Calculated properties

| crystal | space group | case | lab value | theory | remark | result |
|---|---|---|---|---|---|---|
| ordered Sn0.25Ge0.75Se0.25S0.25Te0.5 | Pm | - | - | HSE06 | doubtful: it includes the strain energy of another functional's geometry | energy of mixing from SnGe3Se2Te2 and SnGe3S2Te2 in the Pm structure -4.201 meV/atom |
| Zn2MgS2Se | P3m1 | neutral magnesium vacancy (VMg), 24-atom cell | - | PBE+D4 | - | net spin moment of the cell 0.000 μB; largest spin moment on one atom 0.000 μB |
| sodium cuprate(III) (NaCuO2) | Cmcm | neutral sodium self-interstitial (Na_i), 32-atom cell | - | PBEsol | - | largest shift of a host atom 0.395 Å |
| body-centered cubic lithium | - | - | - | WC | - | density of states within about 0.4 eV of the Fermi level 0.487 states/eV per atom |
| zinc selenate (ZnSeO4) | P2/c | (0 0 1) surface plane, 4.8 Å film | - | WC | doubtful: the cells may differ in a second way, such as a distortion that only some of them made, so their differences needn't come from the stated change | ionization energy 8.21 eV |
| AgTi2 | I4/mmm | (0 0 1) surface plane, 17.9 Å film | - | PBE | - | calculated band gap 0.00 eV |
| Ga2AlAs2Sb | Imm2 | (100) surface, 6.3 Å film | - | PBE | - | electron affinity 4.72 eV |
| α-Ga2O3 | R-3c | (0001) surface, 4.5 Å film | - | PBE+D3(BJ) | - | surface energy 1.52 J/m2 |
| K2Hg3Ge2S8 | C2 | - | a = 9.595, b = 8.361, c = 9.664 Å (single crystal, 293 K, single-crystal X-ray diffraction, on the paper's own axes) | PBEsol | - | lattice constant a 9.643 Å; lattice constant b 8.315 Å; lattice constant c 9.652 Å; β of the conventional cell 94.33 ° |
| In5P3Sb2 | I-4m2 | (100) surface, 8.7 Å film | - | r2SCAN | - | calculated band gap 0.93 eV |
| MnP-type PdSi | Pnma | (001) surface, 9.3 Å film | - | PET-MAD-S 1.6 (machine-learned potential) | - | surface energy 1.60 J/m2 |
| orthorhombic vanadium pentoxide | Pmmn | - | volume 12.65 Å³/atom (diffraction) | PBE+D3(BJ) | - | volume 13.0 Å³/atom |
| low cristobalite (silica) | - | (0 0 1) surface plane, 8.8 Å film | bulk SiO2 (P42/mnm): optical gap 8.75 eV (single crystal, 290 K, optical absorption threshold) | HSE06@PBE | - | calculated smallest direct gap 5.574 eV |
| FeCu2GeS4 | I-42m | neutral copper vacancy (VCu), 32-atom cell | - | PBE | not the ground state | mean outward shift of the defect site's first shell of neighbours -0.036 Å; largest shift of a host atom 0.070 Å |
| HgCa | Cmmm | neutral calcium vacancy (VCa), under +1% of biaxial strain in the (110) plane, 32-atom cell | - | PBEsol | - | density of states within about 0.4 eV of the Fermi level 0.642 states/eV per atom |
| ordered GaAs0.25P0.75 | P-43m | - | - | WC | - | energy of formation -0.36 eV/atom |